KTbS2 (R-3m): theory against experiment

Lattice constant c: calculated: DFT-PBEsol 21.71 Å | lab: 21.87 Å (α-NaFeO2 type, X-ray diffraction); 21.885 Å (single crystal, single-crystal X-ray diffraction)
Volume: calculated: r²SCAN+rVV10 25.63 Å³/atom; DFT-r2SCAN 26.07 Å³/atom; rev-vdW-DF2 25.62 Å³/atom; SevenNet-0+D3(BJ) (machine-learned potential) 25.48 Å³/atom; MACE-MPA-0 (machine-learned potential) 26.48 Å³/atom; DFT-PBEsol 25.24 Å³/atom; B3LYP 27.1 Å³/atom | lab: 25.94 Å³/atom (295 K, diffraction)
Lattice constant a: calculated: DFT-PBEsol 4.014 Å | lab: 4.051 Å (α-NaFeO2 type, X-ray diffraction); 4.052 Å (single crystal, single-crystal X-ray diffraction)